DFT results

As measured, unstrained In0.5Ga0.5Sb (alloy, F-43m) has a band gap of 0.43 eV. Calculations on CuAu-ordered In0.5Ga0.5Sb (space group P-4m2) (-3% (110) biaxial strain) with DFT-PBEsol yield a theoretical band gap of 0.00 eV.
With vdW-DF-C09, we obtain for rhombohedral PbSb2Si (space group R3m) a theoretical band gap of 0.00 eV.
When Al2CoO4 (Fd-3m) is measured, the band gap is 3.9 eV (powder, nanostructure, diffuse reflectance). With DFT-PBEsol, we obtain for Al2CoO4 spinel (remark: not the ground state) a theoretical band gap of 0.73 eV.
With PBE+D3(BJ), we obtain for AlB2N2P (space group Cm) (-0.5% biaxial strain in the (001) plane) (remark: doubtful: the gap is so narrow that the bands may be crossed or inverted) a theoretical band gap of 0.04 eV.
In experiments on unstrained S2ScTl (P63/mmc), the band gap is 1.51 eV (optical). With hybrid DFT (HSE06), we obtain for hexagonal S2ScTl (space group P6_3/mmc) ([0001], [1-100] shear strain component = +5.4%) a theoretical band gap of 1.38 eV.
Calculations on tetragonal CuNi3 (space group I4/mmm) with DFT-PBE yield a theoretical band gap of 0.00 eV.
Calculations on rhombohedral C2HfP3Zr4 (space group R-3m) with TPSS yield a theoretical band gap of 0.00 eV.
As measured, OZn (P63mc) has a band gap of 3.3 eV (hexagonal). Calculations on OZn with HSE06@PBE yield a theoretical band gap of 2.51 eV.
Calculations on Li2PbPAs (space group P4mm) with r²SCAN+D3(BJ) yield a theoretical band gap of 0.00 eV.
In experiments on unstrained Ag3Sn (Pmmn), the band gap is 0 eV (a metal, no gap). Calculations on epsilon-Ag3Sn (space group Pmmn) (+2.25% uniaxial strain along [100], other dimensions held) with revPBE+D3(BJ) yield a theoretical band gap of 0.00 eV.
With DFT-PBEsol, we obtain for monoclinic HfK2MgO4 (space group C2/m) (uniaxial strain ε = +2% along [001]) a theoretical band gap of 3.79 eV.
Calculations on rhombohedral Ba2OS (space group R-3m) ((0001)-plane biaxial strain: +2%, cell clamped out of plane) with DFT-PBEsol yield a theoretical band gap of 2.02 eV.
With HSE06@PBE, we obtain for hexagonal ordered AlSe0.5S0.5 (space group P-6m2) a theoretical band gap of 2.02 eV.
In experiments on GaN (wurtzite, P63mc), the band gap is 3.42 eV. Calculations on rock-salt GaN (space group Fm-3m) with HSEsol yield a theoretical band gap of 1.76 eV.
Calculations on monoclinic PbS2Zn (space group Cm) ((010)-plane biaxial strain: +1.5%, cell clamped out of plane) with DFT (LDA) yield a theoretical band gap of 0.95 eV.
Calculations on rhombohedral ordered Ta0.5Nb0.5C (space group R-3m) (in the unit cell of TaMoC2) with DFT-PBEsol yield a theoretical band gap of 0.00 eV.
When unstrained CdS (greenockite, P63mc) is measured, the band gap is 2.4 eV. Calculations on wurtzite CdS (space group P63mc) (+1% biaxial strain in the (0001) plane) with DFT (r2SCAN) yield a theoretical band gap of 1.39 eV.
Calculations on orthorhombic BrCsGeI2 (space group Pmmm) (-1% (001) biaxial strain) with DFT-PBEsol yield a theoretical band gap of 1.38 eV.
With HSEsol, we obtain for trigonal B2InN3 (space group P3m1) (uniaxial strain ε = -1.2% along [0001]) a theoretical band gap of 0.98 eV.
With PBE0, we obtain for rhombohedral BN4Sc3 (space group R-3m) a theoretical band gap of 1.75 eV.
In the lab, Ba0.5Sr0.5TiO3 (alloy, Pm-3m) shows an optical gap of 3.2 eV (film, spin-coated at 8000 rpm on Si, annealed at 850 C, Tauc plot from reflectance). Calculations on orthorhombic ordered Ba0.5Sr0.5TiO3 (space group Amm2) with hybrid DFT (HSE06) yield a theoretical band gap of 3.45 eV.
In experiments on ClK (Fm-3m) at ambient pressure, the band gap is 8.5 eV. With PBE+D3(BJ), we obtain for ClK (external pressure of 4 GPa) a theoretical band gap of 5.59 eV.
Calculations on orthorhombic Br2Ca (space group Pnnm) (in the unit cell of CaCl2) with HSE06@PBE yield a theoretical band gap of 5.73 eV.
Calculations on tetragonal Al2NiTi (space group I4/mmm) (+4.5% uniaxial deformation along [001], cell otherwise fixed) with DFT (r2SCAN) yield a theoretical band gap of 0.00 eV.